ZrGe3O8 (space group Cmmm) / MACE-MPA-0 (machine-learned potential) / average volume per atom: 11 Å^3/atom
CaPd2Cd (space group Fm-3m) / PET-OMat-S (machine-learned potential) / average volume per atom: 20 Å^3/atom
cubic perovskite rubidium zinc fluoride (space group Pm-3m), +0.5% (111) biaxial strain / SevenNet-l3i5 (machine-learned potential) / average volume per atom: 15 Å^3/atom; vs lab value: unstrained RbZnF3 (P63/mmc): volume = 14.50 Å³/atom (diffraction)
PbSn4S5 (space group I4/mmm), -0.8% (001) biaxial strain / WC / average volume per atom: 24 Å^3/atom
CdZn3Te4 (space group P-4m2) / PET-MAD-S 1.6 (machine-learned potential) / average volume per atom: 30 Å^3/atom
SnGe2N4 (space group P2_1/m), -1.5% (100) biaxial strain / PBEsol / average volume per atom: 14 Å^3/atom
YCd3 (space group Fm-3m), at 2 GPa / r2SCAN+rVV10 / average volume per atom: 22 Å^3/atom; vs lab value: YCd3 (Fm-3m) at ambient pressure: volume = 25.45 Å³/atom (diffraction)
NbW2MoSi8 (space group Cmmm) / PBEsol / average volume per atom: 14 Å^3/atom
CuBiOTe (space group P4/nmm), -1% biaxial strain in the (001) plane / MS2 / average volume per atom: 19 Å^3/atom
NbSn3S8 (space group Cmmm), at 1.5 GPa / PBEsol / average volume per atom: 21 Å^3/atom
MgNi3O4 (space group R-3m), at 6 GPa / MACE-MPA-0 (machine-learned potential) / average volume per atom: 9 Å^3/atom
AlB2-type tungsten diboride / BLYP / average volume per atom: 9 Å^3/atom; vs lab value: volume = 8.03 Å³/atom (diffraction)
ordered W0.5Mo0.5S2 (space group R3m), -1.5% [1-100] uniaxial strain / GFN1-xTB (tight binding) (remark: doubtful: it relaxed to a cell whose proportions differ from the given one's by over 8%) / average volume per atom: 17 Å^3/atom
Si2CGe (space group Pmm2) / r²SCAN / average volume per atom: 16 Å^3/atom
ordered Ca0.5Sr0.5HfO3 (space group P4/mmm) / SevenNet-0 (machine-learned potential) / average volume per atom: 14 Å^3/atom
CoSi (space group Pnma) / LDA / average volume per atom: 11 Å^3/atom
MnNiC2O6 (space group R-3) / PET-OMat-S (machine-learned potential) / average volume per atom: 10 Å^3/atom
CrCo3Ge2O8 (space group Imma) / PBE+U / average volume per atom: 11 Å^3/atom
ordered Mg0.5Zn0.5O (space group P3m1), +1.5% (0001) biaxial strain / rigid-ion Morse (force field) / average volume per atom: 12 Å^3/atom
MoRu2Ni (space group P-6m2) / PBEsol / average volume per atom: 13 Å^3/atom
Ga6Se7 (space group P21/m), at 2 GPa / PBEsol / average volume per atom: 20 Å^3/atom
strontium hafnate (space group P4mm) / PBEsol / average volume per atom: 14 Å^3/atom
WMo3Se4Te4 (space group Pm), +1.5% biaxial strain in the (001) plane / rev-vdW-DF2 / average volume per atom: 24 Å^3/atom
DyHf2Zr (space group Pmm2) / PET-OMat-S (machine-learned potential) / average volume per atom: 24 Å^3/atom